Simulation summary

## PtS6SnZr (P3m1)
HSE results
calculated E_gap: 1.34 eV

## HgPb2S4Sn (C2/m)
HSE results
calculated E_gap: 0.50 eV

## AuCu2Hg (I-4m2)
GGA-PBEsol results
calculated E_gap: 0.00 eV

## AgFeO4 (I-4), -0.8% (100) biaxial strain
HSE results
remark: doubtful
calculated E_gap: 0.62 eV

## Cu2FePd8 (C2/m), +2% (001) biaxial strain
HSE results
calculated E_gap: 0.00 eV

## Cu4ZnHgSn2Se6Te2 (Cm), -3% uniaxial strain along [010]
GGA-PBEsol results
calculated E_gap: 0.00 eV

## CuF6LiV (P312)
GGA-PBEsol results
calculated E_gap: 0.00 eV

## C20H20F6O4PS12 (P-1), under 6 GPa pressure
BEEF-vdW results
calculated E_gap: 0.00 eV

## Fe4Ge3Si3 (C222), uniaxial [001] strain of +1.5%, laterally clamped
HSE results
calculated E_gap: 0.78 eV

## AsSc4Se3 (Cmmm), uniaxial strain ε = +3% along [010]
r²SCAN+rVV10 results
calculated E_gap: 0.00 eV

## Ca2O8SeW (P2/c), uniaxial strain ε = +0.75% along [100]
N12-SX results
calculated E_gap: 5.99 eV

## BiP3Si2Zn2 (C2)
PBEsol+D3 results
calculated E_gap: 0.69 eV

## CH6BF4N3 (R3m), at 4 GPa
r²SCAN+D3(BJ) results
calculated E_gap: 6.15 eV
measured: CH6BF4N3 (R3m) at ambient pressure: optical gap 6.42 eV (UV transmission cut-off edge)

## O (P4_12_12), under 4 GPa pressure
r²SCAN+D3(BJ) results
calculated E_gap: 1.04 eV

## Na3NbO8 (I-42m)
GW (G0W0 from HSE06) results
calculated E_gap: 6.40 eV

## Ga2Gd (P6/mmm), uniaxial strain ε = +3% along [1-100]
GGA-PBEsol results
calculated E_gap: 0.00 eV

## O8P2RbTa (C2/m), uniaxial strain ε = +1% along [001]
DD-RSH-CAM results
calculated E_gap: 7.34 eV

## FeInRh2 (P4/mmm), uud state
GGA-PBEsol results
calculated E_gap: 0.00 eV

## As4Zr3 (I-43d)
LDA (VWN) results
calculated E_gap: 0.00 eV

## C5H4I2OS2 (C2/c)
HSE06+D3(BJ) results
calculated E_gap: 2.96 eV

## AgHgKS2 (C2/m), -1.5% (010) biaxial strain
HSE results
calculated E_gap: 1.23 eV

## AlTe (C2/m)
PBEsol+D3(BJ) results
calculated E_gap: 0.97 eV

## WRhNiAg (P4mm)
GGA-PBEsol results
calculated E_gap: 0.00 eV

## Hf4N2O5 (I4cm)
HSE results
calculated E_gap: 4.09 eV

## InLaRb2Te4 (P2/m)
r²SCAN results
calculated E_gap: 0.42 eV

## IrRe3 (Pm-3m)
LDA+SOC results
calculated E_gap: 0.00 eV

## C3H9ClSi (P2_1/m), sheared by +5.4% between the [001] and [010] axes
r²SCAN results
calculated E_gap: 6.41 eV

## BiFO (R-3m)
DD-r²SCANH results
calculated E_gap: 4.69 eV
measured: BiFO (P4/nmm): band gap 3.4 eV

## Ga7Ti (Fm-3m), -1% (001) biaxial strain
HSEsol results
calculated E_gap: 0.00 eV

## MoPt3 (Pm-3m)
HSE12s results
calculated E_gap: 0.00 eV

## MgO3V (Cmcm), -1% (010) biaxial strain
HSE results
calculated E_gap: 3.91 eV

## Sb2S3, sheet
TPSS results
calculated E_gap: 1.47 eV